{"formula": "LaGeSe3", "sg": "R-3", "xc": "HSE06+D3", "computed band-gap energy [eV]": 1.79}
{"formula": "KNa₅Ba₃O₆", "sg": "P2₁/m, monoclinic", "xc": "PBE0", "computed band-gap energy [eV]": 4.66}
{"formula": "Li₃Sr₄CuAs₄", "sg": "P6₃/mmc, hexagonal", "xc": "r²SCAN+rVV10", "computed band-gap energy [eV]": 0.76}
{"formula": "PbGaF₇", "sg": "P2₁, monoclinic", "xc": "DD-r²SCANH with spin-orbit coupling", "computed band-gap energy [eV]": 5.86}
{"formula": "Ni6SiTe2", "sg": "I4mm", "xc": "r²SCAN+rVV10", "computed band-gap energy [eV]": 0.00}
{"formula": "NaInTe₂", "sg": "I4̄2d, tetragonal", "xc": "HSE06+D3", "computed band-gap energy [eV]": 2.17}
{"formula": "Sc₃Au₃Sb₄", "sg": "I4̄3d, cubic", "xc": "DFT-r2SCAN", "computed band-gap energy [eV]": 0.63}
{"formula": "Cs₆Ga₁₇Ge₄As₁₃", "sg": "F4̄3m, cubic", "xc": "r²SCAN+rVV10", "computed band-gap energy [eV]": 0.00}
{"formula": "chrysoberyl (BeAl₂O₄)", "measured": "band gap = 9.0 eV (single crystal, 300 K, estimate from VUV reflection and luminescence excitation spectra)", "xc": "DD-r²SCANH", "computed band-gap energy [eV]": 10.45}
{"formula": "CuIn3Se5", "sg": "Pm", "measured": "CuIn3Se5 (phase not stated): band gap = 1.21 eV (ordered vacancy compound, depends on preparation)", "xc": "r²SCAN+rVV10", "computed band-gap energy [eV]": 0.36}
{"formula": "Dy2O3", "sg": "Pnma", "measured": "Dy2O3 (Ia-3): band gap = 4.9 eV (optical edge)", "xc": "DD-r²SCANH", "remark": "4f levels left out", "computed band-gap energy [eV]": 5.03}
{"formula": "LiTa₇O₁₂", "sg": "P3̄1m, trigonal", "xc": "DFT-HSE06", "computed band-gap energy [eV]": 0.57}